Computed values

Within GGA-PBEsol, Cu2AgInTiSe4 (space group P-42m) is found to have an average volume per atom of 24 Å3/atom.
Pb3U (space group #123) was studied in HSE, where its average volume per atom equals 29 Å3/atom. Measurements on Pb3U (Pm-3m) find a volume of 27.36 Å³/atom (diffraction).
hexagonal MoTe2 ((11-20) in-plane biaxial strain of +0.75%) was studied in rVV10, where its average volume per atom equals 27 Å3/atom. Measurements on unstrained MoTe2 (P63/mmc) find a volume of 24.96 Å³/atom (diffraction).
Lu3Cu3SeS5 (space group P31m) was studied in GGA-PBEsol, where its average volume per atom equals 19 Å3/atom.